DFT (PBE) predicts that YLuO3 in P3m1 (+3.6% equibiaxial strain in (0001), other strain components zero) (remark: without LO-TO splitting) has a highest zone-center phonon of 476 cm⁻¹. DFT (PBEsol) gives MgCNi3 in Pm-3m a density of states within about 0.2 eV of the Fermi level of 0.885 states/eV per atom. MACE-MPA-0 (machine-learned potential) predicts that Zr2HfCN2 in P3m1 has a formation energy of -1.5 eV per atom. DFT (PBEsol) predicts that Cs3LuBr6 in Fm-3m (under 1.5 GPa) has an electron effective mass of 0.36 electron masses. PET-OMat-S (machine-learned potential) gives Pt5Ni3Ge2Si6 in Pm a shear modulus (Hill average) of 58.30 GPa and a Young's modulus (Hill average) of 155.8 GPa. vdW-DF2 gives Ru7Rh in Amm2 (+1.2% shear strain between [001] and [100]) a density of states within about 0.2 eV of the Fermi level of 0.884 states/eV per atom. mBJ gives B3 AlSb ((110)-plane biaxial strain: +3%) a computed smallest direct gap of 1.349 eV. In experiments on unstrained AlSb (F-43m), the smallest direct gap is 2.22 eV. DFT (PBEsol) gives a two-dimensional (2D) nanosheet of ordered GaTe0.5Se0.5 (uniaxial ΔL/L0 = +1% along the in-plane direction orthogonal to a shortest lattice vector) a lowest optical phonon at the zone centre (negative if imaginary) of 47.65 cm⁻¹. MACE-MPA-0+D3(BJ) (machine-learned potential) predicts that LiScO2 in P41212 has a shear modulus (Hill average) of 22.92 GPa, a Young's modulus (Hill average) of 62.05 GPa, an elastic constant C11 of 84.68 GPa, an elastic constant C12 of 69.10 GPa, an elastic constant C13 of 53.32 GPa and an elastic constant C33 of 117.2 GPa. SevenNet-l3i5 (machine-learned potential) predicts that CaTi2ZrO6 in Fm-3m has a volume of 12 Å³ per atom. optB86b-vdW+U gives EuPtAlGe2 in Imm2 a magnetic moment of 1.4 μB per atom. PET-OMat-S (machine-learned potential) gives AuCoSn8 in C222 a volume of 24 Å³ per atom. PET-OMat-S (machine-learned potential) gives ScB4P5 in R3m (remark: without LO-TO splitting) a highest zone-center phonon of 771 cm⁻¹. PW91 gives B2NP in P3m1 (uniaxial [0001] strain of +3%, laterally clamped) a computed band gap of 0.2 eV. DFT (LDA) gives rock-salt AgCl in Fm-3m (+3% uniaxial strain along [001]) a lowest optical phonon at the zone centre (negative if imaginary) of 86.22 cm⁻¹ and a mean electronic relative permittivity of 5.805. In the lab, unstrained AgCl (Fm-3m) shows an electronic permittivity of 3.9. DFT (PBE) gives cubic LaFeO3 in Pm-3m (at 2.5 GPa) (remark: doubtful: the k-mesh, or the interpolation on it, may be too coarse) a lattice constant a of 3.861 Å, a density of 7.003 g/cm³, a mean distance to the nearest neighbour of 2.090 Å, a shortest distance from O to its first shell of neighbours of 1.930 Å, a longest distance from O to its first shell of neighbours of 1.930 Å and a change in volume of -1.481 %. As measured, LaFeO3 (orthorhombic perovskite, Pbnm setting, Pnma) at ambient pressure has a density of 6.656 g/cm³ (X-ray density). DFT (PBEsol) predicts that SnSi4C5 in Imm2 has a hole mass (harmonic mean over directions) of 0.586 m_e. DFT (PBE) gives SnZnTe2 in I4/mcm a density of states within about 0.2 eV of the Fermi level of 0.450 states/eV per atom. GW (G0W0 from PBE) gives cubic CaTiO3 in Pm-3m a computed smallest direct gap of 3.845 eV. As measured, CaTiO3 (orthorhombic perovskite, Pnma) has a smallest direct gap of 3.5 eV (Gamma-Gamma, approximate). DFT (PBEsol) gives GaAl2P3 in P3m1 a lattice constant a of 3.861 Å, a lattice constant c of 9.456 Å, a density of 2.946 g/cm³ and a mean distance to the nearest neighbour of 2.363 Å. DFT (PBE) predicts that CuGaW2O8 in P2 (-2% uniaxial strain parallel to [100]) has a lattice constant a of 4.575 Å, a lattice constant b of 5.768 Å, a lattice constant c of 5.017 Å, a density of 7.889 g/cm³, a mean distance to the nearest neighbour of 1.901 Å and a shortest distance from O to its first shell of neighbours of 1.826 Å. MACE-MPA-0 (machine-learned potential) predicts that Ge6SSe2Te3 in C2 has a lowest optical phonon at the zone centre (negative if imaginary) of -73.95 cm⁻¹. TPSS gives Pb2Cd2SnTe5 in R3m (remark: doubtful: it includes the strain energy of another functional's geometry) a formation energy of -0.3 eV per atom. PET-OMat-S (machine-learned potential) predicts that AlBP2 in P-4m2 has a lowest optical phonon at the zone centre (negative if imaginary) of 202.8 cm⁻¹. DFT (r2SCAN) predicts that BaIrAgIn2 in I4mm (+0.5% uniaxial strain parallel to [110]) has a computed band gap of 0.0 eV. PET-OMAD-S (machine-learned potential) gives ScPb2NbO6 in Amm2 (-0.5% biaxial strain in the (001) plane) a volume of 14 Å³ per atom. DFT (PBEsol) predicts that GaAlO3 in Pm-3m has a density of states within about 0.2 eV of the Fermi level of 0.416 states/eV per atom. DFT (PBE) gives NbVC2 in P4/mmm a density of states within about 0.2 eV of the Fermi level of 0.508 states/eV per atom and a mean Fermi velocity of 5.131 10⁵ m/s. DFT (PBE) gives NbAl5 in P6322 (-0.8% uniaxial strain along [0001]) a lattice constant a of 5.022 Å, a lattice constant c of 8.978 Å, a density of 3.858 g/cm³, a mean distance to the nearest neighbour of 2.797 Å, a shortest distance from Al to its first shell of neighbours of 2.794 Å and a longest distance from Al to its first shell of neighbours of 2.934 Å. PBEsol+D3(BJ)+SOC predicts that a sheet of ZnI2 has a computed band gap of 2.6 eV. PBEsol+SOC predicts that KLaSn2O6 in P4/mmm ((110)-plane biaxial strain: +1%) has an electron effective mass of 0.20 electron masses. DFT (PBEsol) predicts that Fe3O4 in F-43m (remark: doubtful) has a density of states within about 0.4 eV of the Fermi level of 0.774 states/eV per atom.